DFT results

A15 Mo3Ge | DFT (PBEsol) | E_f: -0.20 eV atom⁻¹ [experiment: formation enthalpy -21 kJ/mol]
rocksalt KF | HSE06@PBE | computed Eg: 8.44 eV [experiment: optical gap 9.8 eV (lowest absorption peak)]